First-principles data

Compound, Space group, System, Functional, Remark, Result, measured
RaTi2O5, "Pnma, orthorhombic", (0 0 1) surface, r2SCAN meta-GGA, -, VBM depth below vacuum 5.88 eV, -
TaZnAl, "Cmcm, orthorhombic", (0 0 1) surface, r2SCAN meta-GGA, -, surface formation energy 2.09 J/m², -
Lu2MnSe4, "Fd-3m, cubic", -, r2SCAN meta-GGA, -, highest magnetic moment on any atom 4.35 μB; net magnetization 0.00 T; energy of the lowest non-ferromagnetic order relative to the ferromagnetic state -5 meV per magnetic atom, -
Zr2Be2Hg, "P4/mbm, tetragonal", -, "the Boltzmann equation for a metal (r2SCAN, scaled by Ziman's formula, with PBEsol's spin-orbit correction)", -, "phonon-limited resistivity at 77 K from the Ziman formula (r2SCAN, including any spin-orbit correction) 7.90 μΩ·cm", -
chalcopyrite MgSnAs2, -, temperature: 300, DFT (PBEsol), -, "κ_lat,c (300 K, BTE, PBEsol) 9.29 W/m-K", -
Ba3V4O13, "C2/c, monoclinic", -, HSE06 hybrid DFT, -, ω_max(Γ) in HSE06 without LO-TO splitting 1001 1/cm; IR intensity of the strongest mode (HSE06) 3727 km/mol per formula unit; HSE06 total integrated infrared absorption intensity per unit volume 45.19 km/mol per Å³; HSE06 IR intensity ratio I_max/ΣI 24 %; HSE06 frequency of the most intense IR mode 816 1/cm, "Ba3V4O13 (C2/c): highest zone-centre phonon 967 cm⁻¹ (powder, nanostructure, Raman)"
Al2CTe, I-42d, -, HSE06 hybrid DFT, -, net magnetic moment μ 0.00 Bohr magnetons per atom, -
LiAsF6·H2O, "Imma, orthorhombic", -, the Bethe-Salpeter equation for an X-ray absorption spectrum (on r2SCAN's bands), at one of F's 2 sites, σ_abs at the first F K-edge XAS peak (BSE) 1.98 Mb, -
Mg2ZnS3, "Cc, monoclinic", (1 3 -3) surface, r2SCAN meta-GGA, -, surface formation energy 0.63 J/m², -
BaB4S7, "Pmn21, orthorhombic", -, r2SCAN+rVV10, -, net magnetic moment μ 0.00 Bohr magnetons per atom, -
PbHf(BO3)2, R-3, -, HSE06 hybrid DFT, -, "lattice thermal conductivity κa at 300 K (Boltzmann transport, HSE06 hybrid functional) 2.48 W/m-K; κph,b (300 K, HSE06 BTE) 2.48 W/m-K; κL along c at 300 K (HSE06, phonon BTE) 1.53 W/m-K; mean free path above which phonons carry half of the heat at 300 K (Boltzmann transport, HSE06) 4.2 nm; isotopically pure mean κL at 300 K (HSE06, BTE) 2.23 W/m-K; 4ph share of the total scattering rate of heat-carrying phonons at 300 K (HSE06 phonon BTE) 18.9 %", -
C6O3N6, "P21, monoclinic", (1 0 -2) surface, r2SCAN+rVV10, -, surface formation energy 0.15 J/m², -